Simulation summary

formula	symmetry	case	functional	result	measured
monoclinic Nb<sub>2</sub>TiVO<sub>8</sub>	Cm	-	DFT (PBEsol)	a 12.25 Å; unit-cell parameter b 3.900 Å; cell parameter along the c axis 6.575 Å; crystal density 4.558 g/cc; nearest-neighbor distance averaged over all atoms 1.894 Å; cell angle beta (conventional cell) 106.8 °	-
anosovite-type Ta<sub>3</sub>N<sub>5</sub>	-	-	DFT (PBEsol)	a 3.884 Å; unit-cell parameter b 10.22 Å; cell parameter along the c axis 10.24 Å; crystal density 10.01 g/cc; nearest-neighbor distance averaged over all atoms 1.996 Å; minimum first-shell distance around N 1.951 Å	a = 3.886, b = 10.212, c = 10.262 Å (diffraction, on the paper's own axes), density = 9.85 g/cm³
rhombohedral Mo<sub>2</sub>PTe<sub>2</sub>	R-3m	-	PBE+D3(BJ)	a 3.728 Å; crystal density 7.587 g/cc; nearest-neighbor distance averaged over all atoms 2.567 Å	-
Pb2BiNbO6	P4/mmm	at 2 GPa	r2SCAN meta-GGA	a 4.217 Å; cell parameter along the c axis 8.412 Å; crystal density 9.016 g/cc; nearest-neighbor distance averaged over all atoms 2.224 Å; minimum first-shell distance around Pb 2.973 Å; distance from Pb to its farthest first-shell neighbor 2.987 Å	-
trigonal TiSi<sub>2</sub>TaC<sub>4</sub>	P3m1	(11-20)-plane biaxial strain: +1.6%	DFT (PBE)	a 3.242 Å; cell parameter along the c axis 11.09 Å; crystal density 5.548 g/cc; nearest-neighbor distance averaged over all atoms 1.967 Å; minimum first-shell distance around Ti 2.012 Å; distance from Ti to its farthest first-shell neighbor 2.160 Å	-
orthorhombic PbSe	Cmcm	-	rev-vdW-DF2	a 4.280 Å; unit-cell parameter b 11.99 Å; cell parameter along the c axis 4.474 Å; crystal density 8.278 g/cc; nearest-neighbor distance averaged over all atoms 2.847 Å; smallest separation between any lead atom and another atom 2.847 Å	PbSe (NaCl type, Fm-3m): density = 8.273 g/cm³ (X-ray density from lattice constant)
rhombohedral Cs<sub>2</sub>NaCoF<sub>6</sub>	R-3m	(0001)-plane biaxial strain: +0.5%	DFT (PBEsol)	a 6.246 Å; cell parameter along the c axis 30.03 Å; crystal density 4.533 g/cc; nearest-neighbor distance averaged over all atoms 2.200 Å; minimum first-shell distance around F 1.929 Å; distance from F to its farthest first-shell neighbor 1.936 Å	unstrained Cs2NaCoF6 (R-3m): a = 6.23, c = 30.32 Å (powder, X-ray diffraction)
YbMg2Sb2	P-3m1	+0.75% biaxial strain in the (0001) plane	DFT (PBEsol)	a 4.659 Å; cell parameter along the c axis 7.370 Å; crystal density 5.575 g/cc; nearest-neighbor distance averaged over all atoms 2.924 Å; minimum first-shell distance around Mg 2.852 Å; distance from Mg to its farthest first-shell neighbor 2.915 Å	unstrained YbMg2Sb2 (P-3m1): a = 4.65, c = 7.54 Å (X-ray diffraction)
orthorhombic GdNi	Cmcm	uniaxially strained by -3.6% along [001]	DFT (PBE)	a 3.828 Å; unit-cell parameter b 10.58 Å; cell parameter along the c axis 4.069 Å; crystal density 8.701 g/cc; nearest-neighbor distance averaged over all atoms 2.711 Å; minimum first-shell distance around Gd 2.883 Å	GdNi (Cmcm): a = 3.778, b = 10.365, c = 4.221 Å (diffraction, on the paper's own axes); unstrained GdNi (CrB type, Cmcm): density = 8705 kg/m³ (polycrystal)
trigonal HfTiTaN<sub>3</sub>	P-3m1	-	DFT-LDA	a 3.064 Å; cell parameter along the c axis 15.02 Å; crystal density 12.22 g/cc; nearest-neighbor distance averaged over all atoms 2.153 Å; minimum first-shell distance around Ta 2.163 Å; distance from Ta to its farthest first-shell neighbor 2.182 Å	-
tetragonal ZrHfO<sub>4</sub>	P-4m2	(001)-plane biaxial strain: +2%	DFT (PBE)	a 3.678 Å; cell parameter along the c axis 5.217 Å; crystal density 7.854 g/cc; nearest-neighbor distance averaged over all atoms 2.091 Å; minimum first-shell distance around Hf 2.086 Å; distance from Hf to its farthest first-shell neighbor 2.086 Å	-
Hf2ZrSe4Te2	P3m1	+1% biaxial strain in the (0001) plane	r2SCAN+D3(BJ)	a 3.854 Å; cell parameter along the c axis 19.11 Å; crystal density 6.888 g/cc; nearest-neighbor distance averaged over all atoms 2.749 Å; minimum first-shell distance around Te 2.857 Å; distance from Te to its farthest first-shell neighbor 2.858 Å	-